DFT results

Task: estimate the r²SCAN molecular dynamics result for the recoil ejection of N from the surface of bare β-Si3N4(10-10) (outermost surface N, 2-fold coordinated to Si, one run after a 10.2 eV kick straight out along the normal, lateral cell area 1.32 nm², 0 K).
Answer: PE gain (t = 4.73 fs) 2.36 eV, PE gain (t = 10.7 fs) 5.54 eV, PE gain (t = 17.01 fs) 6.36 eV, PE gain (t = 25.98 fs) 7.26 eV, PE gain (t = 36.37 fs) 7.81 eV and PE gain (t = 48.01 fs) 7.80 eV

Q: What does PBE0-D3(BJ)//ωB97X-D3(BJ) give for gaseous RuCl2(OH)⁻ (quintet, anion of: dichloro(hydroxo)ruthenium)?
A: The E(triplet) − E(quintet) is 0.28 eV.

Q: What does r²SCAN on PBEsol geometries give for silicon atoms randomly occupying zirconium lattice sites in zirconium(III) nitride [#225] (concentration 6% on the zirconium sublattice, 2.9 per 100 sites overall)?
A: The approximate Zr share of the projected DOS at the Fermi level is 81 %, the approximate N share of the projected DOS at the Fermi level is 17 % and the approximate Si share of the projected DOS at the Fermi level is 2 %.

Q: What does r²SCAN on r²SCAN+rVV10 geometries give for a C atom (in C4H13AlN; bonded to 3 H and N; one of 2 alike) of reacted AlH3(NEtMe2) (split into C4H13AlN (on Cu) and H (on Cu)) on clean Cu(111) surface (adsorption density 1.14 nm⁻²) (remark: other products may be lower; the hole is probably overscreened in this small cell)?
A: The Bader charge on core-ionised C, counting the hole's positive charge is -0.81 e and the screening electrons gained by the adsorbate with the core hole (Bader count, which overstates charge transfer) is 0.53.

Task: estimate the B2GP-PLYP-D3(BJ)//ωB97X-D3(BJ) result for gaseous RhClBr2 (name: dibromochlororhodium) (remark: not checked against measurements; a ground state's spin is unsure).
Answer: adiabatic electron affinity (AEA) 3.81 eV

Task: estimate the r²SCAN+rVV10 result for the etch step (*Si)3Si(OH) + HBr(g) → (*Si)3SiBr + H2O(g) (HBr replacing OH) on OH/Si(111) at 1 ML coverage (one OH on every topmost Si) (cell area 1.15 nm²) (remark: this method missed its lab check on barriers; a higher saddle may lie on the way; the saddle covers only a later part of the step; the saddle covers only part of the step).
Answer: Ea,rev (from adsorbed products) 0.45 eV

Q: What does DD-PBE0 on HSE06 geometries give for Au on Hf's site in monoclinic HfO2 [P21/c] (charge 0, spin 1/2, about C1 symmetry) (remark: this charge is never the stable one)?
A: The net spin magnetization summed over all Au sites is 0.01 electrons, the net spin magnetization summed over all Hf sites is -0.03 electrons and the net spin magnetization summed over all O sites is 1.02 electrons.

Task: estimate the r²SCAN+rVV10//rev-vdW-DF2 result for SiI3N(C(CH3)(NCH3))(CH3) adsorbed on Si-terminated MnP-type RhSi(011) (axes b < a < c) (remark: the same calculation in rev-vdW-DF2 missed its lab check on binding energies; a lower, chelated state may have been missed).
Answer: harmonic Gibbs free energy of adsorption at 10 Pa and 200 °C 0.00 eV, harmonic Gibbs free energy of adsorption at 10 Pa and 300 °C 0.34 eV and harmonic Gibbs free energy of adsorption at 10 Pa and 400 °C 0.67 eV

Task: estimate the rev-vdW-DF2//r²SCAN+rVV10 result for the reaction Et* → CH2=CH2* + H* (ligand's decomposition on a metal; following C2H6 → Et* + H) on Mo(110) clean surface (1.12 nm² supercell) (remark: not checked against measurements).
Answer: reaction energy -0.05 eV and reaction energy to the product, at the best site found -0.57 eV

Task: estimate the rev-vdW-DF2 on r²SCAN+rVV10 geometries result for Ti/GaSe monolayer with one upper-face Se monovacancy (one Ti atom, no substrate) (remark: not checked against measurements; may not be converged; a trap on the path costs more to leave; from below, a trap on the path costs more to leave; leaving the opening costs more).
Answer: energy barrier for penetration through the sheet from above, measured from the landing site 0.69 eV and through-sheet diffusion barrier from below, starting at the landing site 0.01 eV

Q: What does HSE06-D3(BJ)//r²SCAN+rVV10 give for the reaction In* + 3 F* + 2 SiBr4(g) → In vacancy + InFBr2(g) + 2 SiFBr3(g) at a top In atom (originally bonded to 3 O and 3 F) on fluorinated In2O3(111) surface of the bixbyite phase at a F coverage of 3.4 nm⁻² (1.78 nm² supercell) (remark: r2SCAN+rVV10 missed its lab check on which materials etch)?
A: The net reaction energy per atom removed is 3.45 eV.

Q: What does HSE06 give for Mg on Si's site in alpha-quartz SiO2 [P3221] (charge -1, spin 1/2, about C1 symmetry, nucleus: O with 1 Si at 1.65 Å and 1 Mg at 2.01 Å, with the most spin) (remark: HSE06, which gave the structure, may spread the hole too far)?
A: The Fermi contact hyperfine coupling a_iso of ¹⁷O is -41.8 MHz, the axial component of the ¹⁷O hyperfine tensor, (A∥ − A_iso)/2 is -113 MHz, the CQ(¹⁷O) is -12.6 MHz, the η_EFG is 0.56, the Voronoi spin population of the atom is 0.753 electrons and the net s-electron spin within the atom's projector augmented-wave sphere is 0.011 electrons.

Q: What does LAK ΔSCF on r²SCAN geometries give for an O atom (of a hydroxyl; neighbours Zn at 2.02 Å (which has 4 O), Zn at 2.27 Å (5 O), In at 2.30 Å (6 O); H at 0.972 Å; 0.97 Å from the defect) at interstitial H (charge -1; as a hydroxyl; nearest metals Zn at 2.5 Å, In at 2.5 Å, Zn at 2.6 Å, Zn at 2.6 Å and In at 2.7 Å) in amorphous In-Ga-Zn oxide (In:Ga:Zn = 1:1:4) (remark: a learned potential made the glass; it may ionize in a larger cell; metals trap two of the electrons, and in HSE06 such forms are almost never as stable as charge +1; includes a lasting rearrangement of the glass; without the cell's charged background, about 0.2 eV higher per unit of positive charge)?
A: The ΔBE(O 1s) relative to the O mean in the defect-free film is 1.08 eV.

Q: What does optB88-vdW//rev-vdW-DF2 give for c-[CCH2CH2CHCH(O)CH2CH2CH]* + O* → c-[CCCH2CH2CH(O)CHCH2CH2]* + OH* on Ir(211) (remark: the same calculation in rev-vdW-DF2 missed its lab check)?
A: The transition-state energy relative to the separately adsorbed reactants is 1.65 eV.

Q: What does RPBE give for Li2AgAl [F-43m]?
A: The unit-cell parameter a is 6.387 Å.
Measurements on Li2AgAl (F-43m) find a = 6.35 Å (diffraction).

Q: What does RPBE//r²SCAN+rVV10 give for the reaction Hf(MeCp)2Me(OMe) → Hf(MeCp)2Me* + OMe* (Hf(MeCp)2Me(OMe) = methoxo(methyl)bis(methylcyclopentadienyl)hafnium) on bare (100) face of TiN (surface cell area 1.16 nm²) (remark: not checked against measurements)?
A: The ΔE_rxn (separated reactants → adsorbed products, surface annealed) is 1.74 eV.

Task: estimate the LC-ωPBE-D3(BJ)/SMD//B3LYP-D4 result for the cleavage of the Al–O bond by aqueous F⁻ in the AlF2(H2O)-OAl(OH)2(H2O) cluster model of Al2O3 (with 3 extra explicit water molecules and 1 M etchant, route where the new group first attaches to the metal) (remark: this method missed its lab check; the change with temperature is unreliable; the metal has fewer neighbors than in many solids, so may react far more easily than its film; the metal may hold too few waters; ωB97M-V's barriers on metals are below measured ones; forms with a further bridge, which can be much lower, were left out).
Answer: common logarithm of the transition-state theory (TST) rate per bond per second in 1 molar etchant at 80 °C 6.9

Q: What does r²SCAN + T-matrix and Boltzmann transport give for a substitutional gold impurity at the silicon site in β-carborundum (charge state 0, 3 unpaired spins, defect concentration 1e20 cm⁻³) (remark: this method missed its lab check; leaves out scattering by the defect's spin or reorientation)?
A: The mean defect scattering rate of 2 THz phonons is 8.5 ns⁻¹, the mean defect scattering rate of 3 THz phonons is 1200 ns⁻¹, the mean defect scattering rate of 4 THz phonons is 75 ns⁻¹, the mean defect scattering rate of 6 THz phonons is 37 ns⁻¹, the mean defect scattering rate of 8 THz phonons is 64 ns⁻¹ and the mean defect scattering rate of 12 THz phonons is 97 ns⁻¹.

Q: What does harmonic transition-state theory on optB88-vdW//rev-vdW-DF2 give for the reaction Ru(MeCp)* + O* → Ru* + cyclo[C(CH3)(O)CHCHCHCH]* on Ru(0001) (remark: the same calculation in rev-vdW-DF2 missed its lab check on barriers; only an estimate, as no saddle converged)?
A: The log10 of the forward rate constant in site⁻¹ s⁻¹ at 200 °C and unit coverages is -7.0, the log10 of the forward rate constant in site⁻¹ s⁻¹ at 300 °C and unit coverages is -3.8, the log10 of the forward rate constant in site⁻¹ s⁻¹ at 400 °C and unit coverages is -1.6 and the lg(k_rev/s⁻¹) at 300 °C, site-normalised, unit coverages is 10.9.

Task: estimate the HSE06-D3(BJ)//r²SCAN+rVV10 result for the reaction O-H* + Si(nBu)(OH)3 → O-Si(nBu)(OH)2* + H2O (Si(nBu)(OH)3 = butyltrihydroxysilane) on amorphous Al2O3 surface bearing 7.2 OH groups per nm² (surface cell area 1.11 nm²) (remark: r2SCAN+rVV10 missed its lab check on barriers; a lower path may exist; one patch of a glass that a learned potential made; the saddle covers only part of the step; the slab has a lower form).
Answer: activation barrier relative to the adsorbed state 1.26 eV and ETS relative to the separated reactants -0.80 eV

Q: What does r2SCAN give for the 13 O atoms (those within 4 Å of the defect) at interstitial H (charge -1; as H on metal; nearest metals Zn at 1.6 Å, Zn at 1.8 Å, Ga at 3.0 Å, Zn at 3.4 Å and Zn at 3.4 Å) in a-InGaZnO4 model prepared by cooling at 3 K/ps (remark: not checked against measurements; a learned potential made the glass; usually not the lowest form at this charge; includes a lasting rearrangement of the glass; without the cell's charged background, about 0.2 eV higher per unit of positive charge)?
A: The mean initial-state chemical shift in O 1s binding energy with respect to the same sites in the defect-free host is -0.06 eV.

Q: What does r²SCAN+rVV10 give for one Pb atom on free-standing graphene with a 21.8° tilt boundary of pentagons and heptagons (where it lands) (remark: this method missed its lab check)?
A: The d⊥ from the sheet mid-plane is 2.57 Å.

Q: What does optB88-vdW//r²SCAN+rVV10 give for tetrakis(tert-butoxo)hafnium adsorbed on a full inhibitor layer of ethanol (bound by EtOH → C2H5O* + ½ H2; 6.7 per nm²), less one molecule per cell, on clean W(110) surface (surface cell area 1.48 nm²) (remark: not checked against measurements; the reference layer relaxed to a lower form)?
A: The energy change on adsorption of the intact molecule (negative if bound) is -1.20 eV.

Q: What does PBE0-D3(BJ)//ωB97X-D3(BJ) give for dissociative electron capture by gaseous WO2H to give WO2⁻ and atomic hydrogen (remark: not checked against measurements)?
A: The thermochemical reaction threshold ΔE(0 K) is 1.18 eV.